With hybrid DFT (HSE06), we obtain for rhombohedral Al4Co3 in R3m a calculated electronic band gap of 0.0 eV. Calculations on the (001) surface plane of monoclinic KNO2 in P21/c (film 10.1 angstroms in thickness) with DFT (r2SCAN) yield a calculated electronic band gap of 2.8 eV. With hybrid DFT (HSE06), we obtain for tetragonal Pt7Ti in I4/mmm a calculated electronic band gap of 0.0 eV. Calculations on the (110) surface of Heusler NbCo2Al in Fm-3m (6.3 Å film) with DFT (PBEsol) yield a calculated electronic band gap of 0.0 eV. With hybrid DFT (HSE06), we obtain for the (100) surface plane of tetragonal CuAuYSi2 in I-4m2 (film 12.1 angstroms in thickness) a calculated electronic band gap of 0.0 eV. With DFT (r2SCAN), we obtain for the (001) surface of Pt4Ag in C2/m (17.9 Å film) a calculated electronic band gap of 0.0 eV. With rev-vdW-DF2, we obtain for orthorhombic SnMoS4 in Pmmn a calculated electronic band gap of 0.0 eV. With hybrid DFT (HSE06), we obtain for orthorhombic MnCr5Ta6 in Immm a calculated electronic band gap of 0.0 eV. With hybrid DFT (HSE06), we obtain for the (11-20) surface plane of rhombohedral PdRbF6 in R-3m (film 7.7 angstroms in thickness) a calculated electronic band gap of 0.0 eV. Calculations on the (010) surface plane of monoclinic CuPbF4 in C2/m (film 11.5 angstroms in thickness) with LDA+U (remark: doubtful: the cells may differ in a second way, such as a distortion that only some of them made, so their differences needn't come from the stated change) yield a calculated electronic band gap of 1.6 eV. Calculations on rhombohedral Al8Pd7Ni in R3 with DFT (PBEsol) yield a calculated electronic band gap of 0.0 eV. Calculations on the (110) surface of HfZrO4 in I41/amd (3.6 Å film) with hybrid DFT (HSE06) yield a calculated electronic band gap of 5.1 eV. With r2SCAN+D3(BJ), we obtain for a two-dimensional (2D) nanosheet of monoclinic ZrHf2S4Se2 in Cm (1 monolayer) a calculated electronic band gap of 1.2 eV. Calculations on MgCd4S3Se2 in R3m with hybrid DFT (HSE06) yield a calculated electronic band gap of 1.7 eV. With hybrid DFT (HSE06), we obtain for nordenskiöldine (CaB2SnO6) a calculated electronic band gap of 5.9 eV. Calculations on monoclinic Cu2Ni3Co2 in Cm with hybrid DFT (HSE06) yield a calculated electronic band gap of 0.0 eV. Calculations on the (100) surface plane of tetragonal NaRbO in P4/nmm (film 8.1 angstroms in thickness) with BLYP+D3(BJ) yield a calculated electronic band gap of 1.1 eV. With HISS, we obtain for tetragonal Au2Nb in I4/mmm a calculated electronic band gap of 0.0 eV. Calculations on the (100) surface plane of orthorhombic IrWHf2O8 in Cmm2 (film 10.2 angstroms in thickness) with HISS (remark: doubtful: the run may have ended in a false, metastable or unconverged electronic or spin state) yield a calculated electronic band gap of 0.0 eV. With BEEF-vdW, we obtain for a slab cut parallel to the (001) plane of Zr3Se4 (thickness ≈ 12 Å, Te substituted for the outermost Se) a calculated electronic band gap of 0.0 eV. Calculations on the (010) surface plane of monoclinic InPdPt in C2/m (film 6.2 angstroms in thickness) with r2SCAN+SOC yield a calculated electronic band gap of 0.0 eV. With r2SCAN+rVV10, we obtain for tetragonal SnCa6SiO2 in I4/mmm (remark: doubtful: the gap is so narrow that the bands may be crossed or inverted) a calculated electronic band gap of 0.1 eV. Calculations on monoclinic In2Ag2TeSe3 in C2 with hybrid DFT (HSE06) yield a calculated electronic band gap of 1.0 eV. Calculations on a sheet of ilmenite-type SnTiO3 in R-3 (2 layers) with r2SCAN+rVV10 yield a calculated electronic band gap of 1.5 eV. Experimentally, bulk SnTiO3 (R-3) has a band gap of 1.82 eV (powder, diffuse reflectance). With DFT (PBEsol), we obtain for a slab cut parallel to the (110) plane of In2Cs2As2S (approximately 12 Å thick, indexed in the ordered unit cell, with Tl on the outermost Cs sites) a calculated electronic band gap of 1.3 eV. With hybrid DFT (HSE06), we obtain for the (11-20) surface plane of trigonal LuLiTe2 in P-3m1 (film 6.3 angstroms in thickness) a calculated electronic band gap of 2.1 eV. With r2SCAN+D3(BJ), we obtain for Ti4PdZn in P4/mmm a calculated electronic band gap of 0.0 eV. With r2SCAN+rVV10, we obtain for monoclinic Ge2SnCl7F in Cm a calculated electronic band gap of 2.1 eV. Calculations on RhPCl2 in P3m1 with optB86b-vdW yield a calculated electronic band gap of 1.8 eV. With HISS+SOC, we obtain for the (10-10) surface plane of hexagonal SnFrAs in P63mc (film 11.0 angstroms in thickness) a calculated electronic band gap of 0.0 eV. Calculations on Ba3RuSb2O6 in P-3m1 with SCAN yield a calculated electronic band gap of 0.0 eV. With DFT (PBEsol), we obtain for a (10-11) film of VSn (about 8 Å thick, with In for the outermost Sn) a calculated electronic band gap of 0.0 eV.